CsSTeY [R3m] / HSE06 (remark: without LO-TO splitting) / top optical phonon 234 cm⁻¹
AuBr<sub>3</sub>Rb<sub>4</sub> [Cmmm] / PBEsol (remark: without LO-TO splitting) / top optical phonon 91 cm⁻¹
Al<sub>5</sub>As<sub>3</sub>PSb [R3m] / r2SCAN (remark: without LO-TO splitting) / top optical phonon 437 cm⁻¹
plattnerite (O<sub>2</sub>Pb) / r2SCAN (remark: without LO-TO splitting) / top optical phonon 640 cm⁻¹ [experimental value: highest zone-centre phonon = 653 cm⁻¹ (Raman)]
Zr2MoPt [Fm-3m] / PET-OMAD-S (machine-learned potential) (remark: without LO-TO splitting) / top optical phonon 201 cm⁻¹
YRhNiB2C [I-4m2] / PBEsol (remark: without LO-TO splitting) / top optical phonon 1264 cm⁻¹
V2Rh [Fd-3m], on the lattice of Fe2Rh / HSE06 (remark: without LO-TO splitting) / top optical phonon 486 cm⁻¹
BiS<sub>3</sub>Sc [R3c], +1.6% uniaxial deformation along [1-100] / PBEsol (remark: without LO-TO splitting) / top optical phonon 335 cm⁻¹
WC-type CMo, +2% (0001) biaxial strain / HSE06 (remark: without LO-TO splitting) / top optical phonon 596 cm⁻¹
Cs2Pb2I2Cl3Br [Amm2], +5.4% shear strain between [100] and [001] / PET-OMat-S (machine-learned potential) (remark: without LO-TO splitting) / top optical phonon 206 cm⁻¹
HfTi3CN2 [Imm2] / PBEsol (remark: without LO-TO splitting) / top optical phonon 696 cm⁻¹
PdRuZn<sub>2</sub> [Fm-3m] / PBEsol (remark: without LO-TO splitting) / top optical phonon 226 cm⁻¹
YZrZn4 [F-43m], on the lattice of YZrAl4 / PET-MAD-S 1.6 (machine-learned potential) (remark: without LO-TO splitting) / top optical phonon 211 cm⁻¹
AuCrSe<sub>2</sub> [R3m] / HSE12s (remark: without LO-TO splitting) / top optical phonon 303 cm⁻¹
ordered Ga<sub>0.25</sub>Al<sub>0.75</sub>N [P-43m], under 20 GPa pressure / PBEsol (remark: without LO-TO splitting) / top optical phonon 776 cm⁻¹
ordered Sc<sub>0.8</sub>Ga<sub>0.2</sub>N [C2/m] / PET-OMat-S (machine-learned potential) (remark: without LO-TO splitting) / top optical phonon 603 cm⁻¹
OTiY [P4/nmm] / rVV10 (remark: without LO-TO splitting) / top optical phonon 342 cm⁻¹
Ru<sub>2</sub>WZn [Fm-3m], under 7.5 GPa pressure / vdW-DF3-opt1 (remark: without LO-TO splitting) / top optical phonon 255 cm⁻¹
Hg<sub>2</sub>Mg<sub>2</sub>S<sub>3</sub>Se [R3m] / r2SCAN (remark: without LO-TO splitting) / top optical phonon 362 cm⁻¹
Li2InGaS4 [I-4] / optB88-vdW (remark: without LO-TO splitting) / top optical phonon 405 cm⁻¹
GaIn<sub>3</sub>Mg<sub>2</sub>O<sub>8</sub> [R-3m], -2.4% (11-20) biaxial strain / PBEsol (remark: without LO-TO splitting) / top optical phonon 635 cm⁻¹
Se [Cmme] / BEEF-vdW (remark: without LO-TO splitting) / top optical phonon 374 cm⁻¹ [experimental value: Se (trigonal, P3121): highest zone-centre phonon = 233 cm⁻¹ (vibrational spectroscopy)]
Cs2AcLaSe4 [P2/m] / PBEsol (remark: without LO-TO splitting) / top optical phonon 150 cm⁻¹
AgBaZr [P4/nmm] / PBEsol (remark: without LO-TO splitting) / top optical phonon 153 cm⁻¹
Al<sub>7</sub>AuCa<sub>2</sub> [P-4m2] / MACE-MPA-0 (machine-learned potential) (remark: without LO-TO splitting) / top optical phonon 354 cm⁻¹
Hg<sub>4</sub>Se<sub>2</sub>Te<sub>3</sub>Zn [R3m], -1% (11-20) biaxial strain / PBEsol (remark: without LO-TO splitting) / top optical phonon 178 cm⁻¹
Mo<sub>4</sub>TaW [Cmmm], -1% (010) biaxial strain / PET-OMat-S (machine-learned potential) (remark: without LO-TO splitting) / top optical phonon 265 cm⁻¹
Ba4As2HBr [R-3m], +3% biaxial strain in the (0001) plane / PBEsol (remark: without LO-TO splitting) / top optical phonon 542 cm⁻¹
L12-ordered CoPt<sub>3</sub>, [110], [001] shear strain component = +2.4% / MEAM (force field) (remark: without LO-TO splitting) / top optical phonon 214 cm⁻¹
HNaS [I4/m], -1.2% (001) biaxial strain / r2SCAN (remark: without LO-TO splitting) / top optical phonon 2496 cm⁻¹
rock-salt NY, +1.5% (001) biaxial strain / HISS (remark: without LO-TO splitting) / top optical phonon 277 cm⁻¹
CNbTi [P4/nmm] / PBEsol (remark: without LO-TO splitting) / top optical phonon 607 cm⁻¹